Simulation summary

With GGA-PBEsol, we obtain for Mg5Se2Te3 [I-4m2] (-0.8% uniaxial strain along [001]) a V/N of 30.2 Å^3/atom.
Calculations on trigonal B4N3As [P3m1] (under biaxial strain of +1.2% in the (0001) plane) with r²SCAN yield a V/N of 7.7 Å^3/atom.
With r²SCAN-L, we obtain for monoclinic MgGeP2O8 [C2/m] (+2% axial strain in the [001] direction) a V/N of 10.6 Å^3/atom.
In experiments on SbOF (Pnma), the volume is 16.62 Å³/atom (diffraction). Calculations on SbOF [Pna21] with PET-OMat-S+D3(BJ) (machine-learned potential) yield a V/N of 16.8 Å^3/atom.
Calculations on trigonal CuAu2Pt3 [P-3m1] (-1.5% axial strain in the [1-100] direction) with HSEsol yield a V/N of 14.9 Å^3/atom.
Calculations on monoclinic ordered Sr0.75Ca0.25Se2 [P2] (+0.8% axial strain in the [001] direction) with r²SCAN yield a V/N of 28.6 Å^3/atom.
Calculations on Sn2BO3Br [P321] with mBEEF yield a V/N of 20.0 Å^3/atom.
Calculations on trigonal NbSrSbO6 [P312] with r²SCAN yield a V/N of 14.6 Å^3/atom.
With MACE-MPA-0 (machine-learned potential), we obtain for rhombohedral Pd2MgBa [R-3m] a V/N of 25.7 Å^3/atom.
Calculations on Hf8In [I4/mmm] with HSE yield a V/N of 22.6 Å^3/atom.
Calculations on Sr2ScLaIr [P4/mmm] with BLYP yield a V/N of 38.9 Å^3/atom.
Calculations on orthorhombic NiPtRu2 [Cmmm] (under biaxial strain of +2.4% in the (100) plane) with HSE yield a V/N of 13.5 Å^3/atom.
Experimentally, BN (F-43m) has a volume of 5.91 Å³/atom (diffraction). Calculations on cubic boron nitride [F-43m] with HSE yield a V/N of 5.8 Å^3/atom.
Calculations on AlMo2TiC2 MAX phase with GGA-PBEsol yield a V/N of 11.9 Å^3/atom.
Calculations on orthorhombic Hg2AgBSe3S [Pmn21] with PET-MAD-S 1.6 (machine-learned potential) yield a V/N of 23.3 Å^3/atom.
With GGA-PBEsol, we obtain for trigonal Al3GaSbAs3 [P3m1] a V/N of 24.3 Å^3/atom.
With GGA-PBEsol, we obtain for RbLiCdTe2 [I-4m2] a V/N of 31.3 Å^3/atom.
Measurements on AgCsCl2 (Cmcm) find a volume of 29.84 Å³/atom (diffraction). With r²SCAN+D3(BJ)+SOC, we obtain for tetragonal AgCsCl2 a V/N of 30.8 Å^3/atom.
With PET-MAD-S 1.6 (machine-learned potential), we obtain for Zr2InAl [P4/mmm] (-0.5% biaxial strain in the (100) plane) a V/N of 20.4 Å^3/atom.
With GGA-PBEsol, we obtain for rhombohedral LuNaTe2 [R-3m] a V/N of 29.7 Å^3/atom.
With EAM (force field), we obtain for tetragonal Pt6MoAl [P4/mmm] a V/N of 15.2 Å^3/atom.
Calculations on Mg2ZnO3 [P4/nmm] with GGA-PBEsol yield a V/N of 9.5 Å^3/atom.
As measured, LaBr3 (P63/m) has a volume of 30.98 Å³/atom (diffraction). Calculations on LaBr3 [Cmcm] with HSE06+D3(BJ) yield a V/N of 29.4 Å^3/atom.
With optPBE-vdW, we obtain for monoclinic LuSbO2 [C2/m] a V/N of 17.3 Å^3/atom.